Simulation summary

When Na$_2$TiTeO$_6$ (No. 148) is calculated with DFT-PBEsol (remark: without LO-TO splitting), the ω$_{max}$(Γ) is 831 cm^-1.

We ran PET-MAD-S 1.6 (machine-learned potential) on Ta2Pt (I4/mcm) (remark: without LO-TO splitting) and found that its ω$_{max}$(Γ) is 267 cm^-1.

When BaTiBi$_3$ (No. 194) is calculated with PET-OMAD-S (machine-learned potential) (remark: without LO-TO splitting), the ω$_{max}$(Γ) is 217 cm^-1.

When MoCo2Pt (I-4m2) is calculated with MACE-MPA-0 (machine-learned potential) (remark: without LO-TO splitting), the ω$_{max}$(Γ) is 205 cm^-1.

We ran DFT-PBEsol on IrCoNi$_2$Al$_4$ (No. 107) (remark: without LO-TO splitting) and found that its ω$_{max}$(Γ) is 380 cm^-1.

When Mn4FeNi5 (C2/m) is calculated with DFT (r2SCAN) (remark: without LO-TO splitting), the ω$_{max}$(Γ) is 282 cm^-1.

When BaCu$_2$In (No. 194) is calculated with DFT (LDA) (remark: without LO-TO splitting), the ω$_{max}$(Γ) is 216 cm^-1.

When YInO3 (Pnma) is calculated with MACE-MPA-0 (machine-learned potential) (remark: without LO-TO splitting), the ω$_{max}$(Γ) is 603 cm^-1. Experimentally, YInO3 (P63cm) has a highest zone-centre phonon of 611 cm⁻¹ (powder, 295 K, Raman).

We ran SevenNet-0 (machine-learned potential) on Y$_6$N$_5$F (No. 12) (remark: without LO-TO splitting) and found that its ω$_{max}$(Γ) is 397 cm^-1.

When Sc$_2$TiNbGe$_2$ (No. 115) is calculated with DFT-PBEsol (remark: without LO-TO splitting), the ω$_{max}$(Γ) is 309 cm^-1.

When Ag$_2$Cr$_2$TiSe$_6$ (No. 162) is calculated with MACE-MPA-0 (machine-learned potential) (remark: without LO-TO splitting), the ω$_{max}$(Γ) is 236 cm^-1.

When Y$_4$AuAl$_3$ (No. 123) is calculated with DFT-PBEsol (remark: without LO-TO splitting), the ω$_{max}$(Γ) is 236 cm^-1.

When PtCuAl$_4$ (No. 12) is calculated with DFT-PBEsol (remark: without LO-TO splitting), the ω$_{max}$(Γ) is 320 cm^-1.

When Ba$_3$In$_2$Ge$_2$ (No. 71) is calculated with DFT-PBEsol (remark: without LO-TO splitting), the ω$_{max}$(Γ) is 185 cm^-1.

We ran DFT-PBEsol on La$_4$In$_2$O (No. 139) (remark: without LO-TO splitting) and found that its ω$_{max}$(Γ) is 343 cm^-1.

We ran PET-MAD-S 1.6+D3(BJ) (machine-learned potential) on Fr$_5$Br$_4$I (No. 71) (remark: doubtful: it relaxed to a cell whose proportions differ from the given one's by over 8%; without LO-TO splitting) and found that its ω$_{max}$(Γ) is 79 cm^-1.

We ran DFT (r2SCAN) on LaBiO$_3$ (No. 14) (remark: without LO-TO splitting) and found that its ω$_{max}$(Γ) is 561 cm^-1.

When CrCo$_5$ (No. 38) is calculated with MACE-MPA-0 (machine-learned potential) (remark: without LO-TO splitting), the ω$_{max}$(Γ) is 240 cm^-1.

When Bi$_3$SbTe$_6$ (No. 11) is calculated with DFT (r2SCAN) (remark: without LO-TO splitting), the ω$_{max}$(Γ) is 167 cm^-1.

We ran DFT-PBEsol on Ti$_5$NbCo$_4$ (No. 123) (remark: without LO-TO splitting) and found that its ω$_{max}$(Γ) is 301 cm^-1.

When Fe4Rh5Zn (P4/mmm) is calculated with PET-OMat-S (machine-learned potential) (remark: without LO-TO splitting), the ω$_{max}$(Γ) is 247 cm^-1.

When CrCo$_2$ (No. 63) is calculated with DFT (r2SCAN) (remark: without LO-TO splitting), the ω$_{max}$(Γ) is 315 cm^-1.

When Mg$_5$Rh$_6$Cu (No. 71) is calculated with PET-MAD-S 1.6 (machine-learned potential) (remark: without LO-TO splitting), the ω$_{max}$(Γ) is 337 cm^-1.

When BaSrPtSi (No. 160) is calculated with DFT-PBEsol (remark: without LO-TO splitting), the ω$_{max}$(Γ) is 287 cm^-1.

When CoCuAl$_2$ (No. 225) is calculated with DFT-PBEsol (remark: without LO-TO splitting), the ω$_{max}$(Γ) is 331 cm^-1.

We ran MACE-MPA-0 (machine-learned potential) on Sc2CoSi2 (P4/mbm) (remark: without LO-TO splitting) and found that its ω$_{max}$(Γ) is 336 cm^-1.

When Ga$_2$BP$_3$ (No. 8) is calculated with PET-OMat-S (machine-learned potential) (remark: without LO-TO splitting), the ω$_{max}$(Γ) is 659 cm^-1.

We ran PBEsol+D3(BJ) on Sr$_2$AgBi (No. 225) (remark: without LO-TO splitting) and found that its ω$_{max}$(Γ) is 129 cm^-1.

We ran PET-OMat-S+D3(BJ) (machine-learned potential) on TiSn$_4$S$_9$Se (No. 8) (remark: without LO-TO splitting) and found that its ω$_{max}$(Γ) is 342 cm^-1.

We ran DFT-PBEsol on Pt$_8$Ag (No. 139) (remark: without LO-TO splitting) and found that its ω$_{max}$(Γ) is 189 cm^-1.

When Cu$_8$P (No. 139) is calculated with SevenNet-0 (machine-learned potential) (remark: without LO-TO splitting), the ω$_{max}$(Γ) is 197 cm^-1.

We ran MACE-MPA-0 (machine-learned potential) on HfSn2GeO8 (Cmmm) (remark: without LO-TO splitting) and found that its ω$_{max}$(Γ) is 748 cm^-1.